| formula | space group | case | method | average volume per atom [Å³/atom] | measured |
|---|---|---|---|---|---|
| barium magnesium bismuth fluoride (BaMgBiF) | P4/nmm | -1% biaxial strain in the (001) plane | PET-MAD-S 1.6 (machine-learned potential) | 27 | - |
| RhIr7 | Fm-3m | - | PET-OMat-S (machine-learned potential) | 14 | - |
| K4SeSO6 | P3m1 | -1% biaxial strain in the (0001) plane | MS0 | 19 | - |
| Sc3O | P6322 | - | SevenNet-0 (machine-learned potential) | 17 | - |
| Li4CuPBrCl | Imm2 | - | DFT-PBEsol | 21 | - |
| HgGaSeI | P3m1 | - | r2SCAN+D3(BJ) | 30 | - |
| Y4AuZn intermetallic | P4/mmm | - | DFT-r2SCAN | 27 | - |
| AgC2S2O6F6 (silver(II) triflate) | P-1 | - | rVV10 | 14 | volume = 13.86 Å³/atom (293 K, diffraction) |